DFT-PBE gives Li8VO6 [R-3] (on the lattice of Li8HfO6) a maximum local spin moment of 0.982 μ_B.
MACE-MPA-0 (machine-learned potential) gives orthorhombic Al3NP2 [C222, #21] (+2% uniaxial strain along [100]) an energy difference ΔE with respect to the unstrained lattice of 1.537 meV/atom and a uniaxial tensile stress (negative in compression) of 1.514 GPa.
As measured, NbN (P63/mmc) has a volume of 10.55 Å³/atom (diffraction). RPBE predicts that anti-NiAs-type niobium nitride has a volume of 10.9 Å^3/atom.
PBE0 predicts that Sc3Al2InN6 [C2/m] (+3% biaxial strain in the (001) plane, other dimensions held) has a calculated energy band gap of 2.71 eV.